DFT results

| Formula | Space group | Method | Mean atomic volume [Å3/atom] | expt. |
|---|---|---|---|---|
| Ba5Ca | Amm2 | r2SCAN meta-GGA | 61.4 | - |
| SrCaZnAs2 | Cmc21, #36 | r2SCAN+D4 | 24.8 | - |
| K2Na2HgAs2 | R-3m, #166 | HSE06 hybrid DFT | 34.0 | - |
| RbKScSbTe4 | P2/m, #10 | DFT-LDA | 33.0 | - |
| W2Mo2S2Te5Se | Cm, #8 | r2SCAN+D3(BJ) | 23.5 | - |
| Ir3Rh5Sn4 | Pm, #6 | DFT (PBEsol) | 15.6 | - |
| WV3Se8 | Cm, #8 | rev-vdW-DF2 | 19.9 | - |
| AuSn2 | C2/c, #15 | PET-OMAD-S (machine-learned potential) | 23.1 | AuSn2 (Pbca): volume = 23.88 Å³/atom (diffraction) |
| La2RhGa | P21/m, #11 | r2SCAN meta-GGA | 26.2 | - |
| Sr4Mg4Ga3Sn | Pm, #6 | PET-OMat-S (machine-learned potential) | 28.5 | - |
| MgGa2SnN4 | Pmm2, #25 | PET-OMat-S (machine-learned potential) | 13.1 | - |
| BeAg2SnTe4 | I-42m | r2SCAN meta-GGA | 30.3 | - |
| Ga3Al2P3Sb2 | R3m | MACE-MPA-0 (machine-learned potential) | 24.1 | - |
| Mo3Ni | Pm-3n, #223 | DFT (PBEsol) | 14.1 | - |
| Ba2MgAsSb | Cmc21, #36 | DFT (PBEsol) | 34.0 | - |
| BaCa2Ti3F18 | Immm, #71 | r2SCAN meta-GGA | 19.1 | - |
| Zr2NbSb | P4/mmm, #123 | r2SCAN+SOC | 21.1 | - |
| lanthanum lutetium oxide | P3m1, #156 | DFT (PBEsol) | 14.3 | - |
| HfO | P-62m | SOGGA11 | 12.4 | - |
| LaCuIn2 | Cmcm, #63 | PET-OMat-S (machine-learned potential) | 23.8 | - |
| CaMgS2 | Pmmn, #59 | r2SCAN meta-GGA | 21.5 | - |
| Fe4Al3Si | P4/mmm, #123 | PET-OMat-S (machine-learned potential) | 11.5 | - |
| NiZrP2 | P4/nmm, #129 | PET-OMat-S (machine-learned potential) | 14.5 | - |
| Fe4Pd5 | I4/mmm, #139 | DFT (PBEsol) | 13.4 | - |
| Nb2Ru | P-3m1, #164 | r2SCAN meta-GGA | 16.4 | - |
| Pb6Te3SeBr4 | P1 | DFT (PBEsol) | 35.5 | - |
| B4PN3 | Imm2, #44 | GFN1-xTB (tight binding) | 10.6 | - |
| NiSn3 | P63/m, #176 | DFT (PBEsol) | 21.3 | - |
| Si5GeC4 | Imm2, #44 | PET-OMat-S (machine-learned potential) | 12.1 | - |
| MgNi2As | Cmcm | DFT (PBEsol) | 13.7 | - |
| Tb2Fe2CSi2 | C2/m, #12 | MACE-MPA-0 (machine-learned potential) | 15.5 | - |
| WSTe | Pm | r2SCAN+D3(BJ) | 21.8 | - |